Calculated properties

crystal	symmetry	system	functional	remark	result	experiment
hexagonal MoMgN2	P63/mmc, No. 194	+3% biaxial strain in the (0001) plane	PBEsol on HSE06 bands+SOC	-	direction-averaged μe at room temperature 160.9 cm²/(V s); average electron mobility in the strained plane at room temperature 241.2 cm²/(V s); cross-plane electron mobility (normal to the strained plane, 300 K) 0.161 cm²/(V s); Tr(μh)/3 at room temperature 447.8 cm²/(V s); mean in-plane hole mobility at room temperature (plane of strain) 590.0 cm²/(V s); hole mobility perpendicular to the strained plane at room temperature 163.5 cm²/(V s)	-
cubic SnPtScLi	F-43m, No. 216	+3% biaxial strain in the (001) plane	PBEsol on HSE06 bands+SOC	-	direction-averaged μe at room temperature 26.43 cm²/(V s); average electron mobility in the strained plane at room temperature 34.31 cm²/(V s); cross-plane electron mobility (normal to the strained plane, 300 K) 10.66 cm²/(V s); Tr(μh)/3 at room temperature 155.5 cm²/(V s); mean in-plane hole mobility at room temperature (plane of strain) 154.5 cm²/(V s); hole mobility perpendicular to the strained plane at room temperature 157.6 cm²/(V s)	-
trigonal Al3PAs2	P3m1, No. 156	+2.4% biaxial strain in the (0001) plane	PBEsol on HSE06 bands+SOC	-	direction-averaged μe at room temperature 390.9 cm²/(V s); average electron mobility in the strained plane at room temperature 439.9 cm²/(V s); cross-plane electron mobility (normal to the strained plane, 300 K) 292.8 cm²/(V s); Tr(μh)/3 at room temperature 281.5 cm²/(V s); mean in-plane hole mobility at room temperature (plane of strain) 132.3 cm²/(V s); hole mobility perpendicular to the strained plane at room temperature 579.8 cm²/(V s)	-
argutite (germania)	-	+1.6% uniaxial strain along [110]	PBEsol on HSE06 bands+SOC	-	direction-averaged μe at room temperature 398.5 cm²/(V s); μn (∥ stress, 300 K) 350.7 cm²/(V s); mean electron mobility transverse to the applied stress at room temperature 422.4 cm²/(V s)	-
rock-salt CaTe	Fm-3m	+3% biaxial strain in the (110) plane	PBEsol on HSE06 bands+SOC	-	direction-averaged μe at room temperature 67.39 cm²/(V s); average electron mobility in the strained plane at room temperature 65.69 cm²/(V s); cross-plane electron mobility (normal to the strained plane, 300 K) 70.77 cm²/(V s); Tr(μh)/3 at room temperature 69.37 cm²/(V s); mean in-plane hole mobility at room temperature (plane of strain) 54.15 cm²/(V s); hole mobility perpendicular to the strained plane at room temperature 99.83 cm²/(V s)	-
half-Heusler yttrium platinum antimonide	-	-1.5% uniaxial strain along [111]	PBEsol on HSE06 bands+SOC	-	direction-averaged μe at room temperature 507.6 cm²/(V s); μn (∥ stress, 300 K) 431.5 cm²/(V s); mean electron mobility transverse to the applied stress at room temperature 545.6 cm²/(V s); Tr(μh)/3 at room temperature 3051 cm²/(V s); μh along the stress axis at room temperature 4907 cm²/(V s); average hole mobility perpendicular to the stress at room temperature 2122 cm²/(V s)	YPtSb (F-43m): hole mobility = 164 cm²/(V s) (polycrystal, 92.4% dense, 1.8e+19 carriers per cm³, 300 K, Hall mobility, van der Pauw Hall effect)
cubic AlAuZr	F-43m, No. 216	-1% biaxial strain in the (001) plane	PBEsol on HSE06 bands+SOC	-	direction-averaged μe at room temperature 454.9 cm²/(V s); average electron mobility in the strained plane at room temperature 452.0 cm²/(V s); cross-plane electron mobility (normal to the strained plane, 300 K) 460.7 cm²/(V s); Tr(μh)/3 at room temperature 1133 cm²/(V s); mean in-plane hole mobility at room temperature (plane of strain) 1451 cm²/(V s); hole mobility perpendicular to the strained plane at room temperature 496.0 cm²/(V s)	-
trigonal AlAsSiSe	P3m1, No. 156	-	PBEsol on HSE06 bands+SOC	-	direction-averaged μe at room temperature 66.01 cm²/(V s); electron mobility perpendicular to the c axis at room temperature 55.81 cm²/(V s); electron mobility along the c axis at room temperature 86.40 cm²/(V s); Tr(μh)/3 at room temperature 164.2 cm²/(V s); hole mobility perpendicular to the c axis at room temperature 54.61 cm²/(V s); μh (∥ c, 300 K) 383.3 cm²/(V s)	-
antiperovskite Na3TeH	-	-	PBEsol on HSE06 bands+SOC	-	direction-averaged μe at room temperature 83.66 cm²/(V s)	-
CdI2-type hafnium disulfide	-	+2% uniaxial strain along [1-100]	PBEsol on HSE06 bands+SOC	-	direction-averaged μe at room temperature 27.34 cm²/(V s); μn (∥ stress, 300 K) 19.33 cm²/(V s); mean electron mobility transverse to the applied stress at room temperature 31.35 cm²/(V s); Tr(μh)/3 at room temperature 20.91 cm²/(V s); μh along the stress axis at room temperature 8.954 cm²/(V s); average hole mobility perpendicular to the stress at room temperature 26.89 cm²/(V s)	-
rhombohedral AgScSSe	R3m, No. 160	-	PBEsol on HSE06 bands+SOC	-	direction-averaged μe at room temperature 30.64 cm²/(V s); electron mobility perpendicular to the c axis at room temperature 32.94 cm²/(V s); electron mobility along the c axis at room temperature 26.05 cm²/(V s); Tr(μh)/3 at room temperature 89.50 cm²/(V s); hole mobility perpendicular to the c axis at room temperature 99.55 cm²/(V s); μh (∥ c, 300 K) 69.41 cm²/(V s)	-
monoclinic AlBN2	Cm, No. 8	+1% biaxial strain in the (100) plane	PBEsol on HSE06 bands+SOC	-	direction-averaged μe at room temperature 180.5 cm²/(V s); average electron mobility in the strained plane at room temperature 193.4 cm²/(V s); cross-plane electron mobility (normal to the strained plane, 300 K) 154.6 cm²/(V s)	-
monoclinic GaIn2ScN4	C2/m, No. 12	-	PBEsol on HSE06 bands+SOC	-	direction-averaged μe at room temperature 941.4 cm²/(V s); Tr(μh)/3 at room temperature 51.42 cm²/(V s)	-
CdZnS2	P-4m2	-	PBEsol on HSE06 bands+SOC	-	direction-averaged μe at room temperature 409.0 cm²/(V s); electron mobility perpendicular to the c axis at room temperature 408.1 cm²/(V s); electron mobility along the c axis at room temperature 410.9 cm²/(V s); μn (∥ stress, 300 K) 410.9 cm²/(V s); mean electron mobility transverse to the applied stress at room temperature 408.1 cm²/(V s); Tr(μh)/3 at room temperature 42.30 cm²/(V s)	-
NaCl-type cadmium sulphide	-	-0.5% uniaxial strain along [110]	PBEsol on HSE06 bands+SOC	doubtful: the k-mesh, or the interpolation on it, may be too coarse	direction-averaged μe at room temperature 195.1 cm²/(V s); μn (∥ stress, 300 K) 191.3 cm²/(V s); mean electron mobility transverse to the applied stress at room temperature 197.0 cm²/(V s)	unstrained CdS (wurtzite, P63mc): electron mobility = 340 cm²/(V s)
cubic antiperovskite Mg3NSb	-	-0.8% biaxial strain in the (001) plane	PBEsol on HSE06 bands+SOC	-	direction-averaged μe at room temperature 434.9 cm²/(V s); average electron mobility in the strained plane at room temperature 456.3 cm²/(V s); cross-plane electron mobility (normal to the strained plane, 300 K) 392.1 cm²/(V s); Tr(μh)/3 at room temperature 241.9 cm²/(V s); mean in-plane hole mobility at room temperature (plane of strain) 278.5 cm²/(V s); hole mobility perpendicular to the strained plane at room temperature 168.8 cm²/(V s)	-
cubic Na2KAs	Fm-3m, No. 225	-	PBEsol on HSE06 bands+SOC	-	direction-averaged μe at room temperature 436.9 cm²/(V s)	-
trigonal AlGa2N3	P3m1, No. 156	-	PBEsol on HSE06 bands+SOC	-	direction-averaged μe at room temperature 1473 cm²/(V s); electron mobility perpendicular to the c axis at room temperature 1465 cm²/(V s); electron mobility along the c axis at room temperature 1490 cm²/(V s); μn (∥ stress, 300 K) 1490 cm²/(V s); mean electron mobility transverse to the applied stress at room temperature 1465 cm²/(V s); Tr(μh)/3 at room temperature 65.17 cm²/(V s)	-
rhombohedral silicon phosphide (SiP)	R3m, No. 160	-	PBEsol on HSE06 bands+SOC	-	direction-averaged μe at room temperature 407.8 cm²/(V s); electron mobility perpendicular to the c axis at room temperature 511.5 cm²/(V s); electron mobility along the c axis at room temperature 200.5 cm²/(V s); Tr(μh)/3 at room temperature 248.8 cm²/(V s); hole mobility perpendicular to the c axis at room temperature 93.99 cm²/(V s); μh (∥ c, 300 K) 558.4 cm²/(V s)	-
chalcopyrite zinc germanium phosphide	I-42d, No. 122	+1.2% biaxial strain in the (001) plane	PBEsol on HSE06 bands+SOC	-	direction-averaged μe at room temperature 228.6 cm²/(V s); average electron mobility in the strained plane at room temperature 215.9 cm²/(V s); cross-plane electron mobility (normal to the strained plane, 300 K) 253.9 cm²/(V s); Tr(μh)/3 at room temperature 807.4 cm²/(V s); mean in-plane hole mobility at room temperature (plane of strain) 661.2 cm²/(V s); hole mobility perpendicular to the strained plane at room temperature 1100 cm²/(V s)	unstrained ZnGeP2 (I-42d): hole mobility = 20 cm²/(V s) (295 K)
rhombohedral AlScN2	R-3m, No. 166	-	PBEsol on HSE06 bands+SOC	-	direction-averaged μe at room temperature 435.6 cm²/(V s); electron mobility perpendicular to the c axis at room temperature 484.7 cm²/(V s); electron mobility along the c axis at room temperature 337.5 cm²/(V s); average electron mobility in the strained plane at room temperature 484.7 cm²/(V s); cross-plane electron mobility (normal to the strained plane, 300 K) 337.5 cm²/(V s)	-
orthorhombic InSc3N4	Pmmm, No. 47	-1.2% biaxial strain in the (010) plane	PBEsol on HSE06 bands+SOC	-	direction-averaged μe at room temperature 408.1 cm²/(V s); average electron mobility in the strained plane at room temperature 552.5 cm²/(V s); cross-plane electron mobility (normal to the strained plane, 300 K) 119.2 cm²/(V s)	-
rhombohedral hafnium(IV) nitride (Hf3N4)	R-3m, No. 166	-	PBEsol on HSE06 bands+SOC	-	direction-averaged μe at room temperature 77.98 cm²/(V s); electron mobility perpendicular to the c axis at room temperature 83.09 cm²/(V s); electron mobility along the c axis at room temperature 67.75 cm²/(V s); Tr(μh)/3 at room temperature 220.1 cm²/(V s); hole mobility perpendicular to the c axis at room temperature 196.2 cm²/(V s); μh (∥ c, 300 K) 267.9 cm²/(V s)	-
orthorhombic AlInPSb	Pmm2, No. 25	at 1.5 GPa	PBEsol on HSE06 bands+SOC	-	direction-averaged μe at room temperature 1183 cm²/(V s); Tr(μh)/3 at room temperature 513.7 cm²/(V s)	-